compound & symmetry & functional & theoretical band gap E_g [eV] & observed \\
\hline
Ti2MgCN2 & Immm & DFT (r2SCAN) & 0.00 & - \\
Y4O5S & P-3m1 & hybrid DFT (HSE06) & 4.33 & - \\
GaAg2LiF6 & Fm-3m & hybrid DFT (HSE06) & 4.19 & - \\
ThRb2F6 & P-62m & hybrid DFT (HSE06) & 8.82 & - \\
BiSeI & Pmmn & hybrid DFT (HSE06) & 1.32 & BiSeI (Pnma): optical gap 1.28 eV (optical absorption) \\
vacancy-ordered double perovskite PtRb2I6 & - & hybrid DFT (HSE06) & 1.02 & band gap 1.33 eV (powder) \\
SnNaP & P6_3mc & hybrid DFT (HSE06) & 1.07 & band gap 0.95 eV (powder, diffuse reflectance) \\
Li5OBr3 & P4/mmm & hybrid DFT (HSE06) & 6.00 & - \\
MgSnSb2 & P-4m2 & r2SCAN+rVV10 & 0.00 & - \\
CaFe2O4-type Y2SrO4 & - & DD-r2SCANH with spin-orbit coupling & 6.50 & band gap 6.1 eV (vacuum-ultraviolet reflectance) \\
MgCdSn2O6 & R3 & hybrid DFT (HSE06) & 3.22 & - \\
cubic Sr2Si & - & DFT (r2SCAN) & 0.53 & - \\